Calculated properties

When I (Cmce) is measured, a = 7.265, c = 9.791 Å (on the paper's own axes). Calculations on orthorhombic I with OFR2 yield a lattice parameter a of 7.453 Å, a lattice constant b of 4.477 Å and a lattice constant c of 9.717 Å. As measured, TlPbI3 (Cmcm) has a band gap of 2.25 eV (single crystal). Calculations on TlPbI3 in Cmcm with revPBE+D3 (remark: D3 may have made this false) yield a theoretical bandgap energy of 2.13 eV. Experimentally, Ga3Rh (P42/mnm) has a formation enthalpy of -179.6 kJ/mol, or -0.4654 eV/atom (powder, high-temperature direct synthesis calorimetry). Calculations on Ga$_3$Rh in P4$_2$/mnm with LAK yield a formation enthalpy of -0.41 eV atom⁻¹. Experimentally, MgO3Ti (R-3) has a highest zone-centre phonon of 714 cm⁻¹ (powder, 293 K, Raman spectroscopy). Calculations on ilmenite MgO$_3$Ti with r²SCAN+rVV10 (remark: without LO-TO splitting) yield a top zone-centre optical mode of 721 1/cm.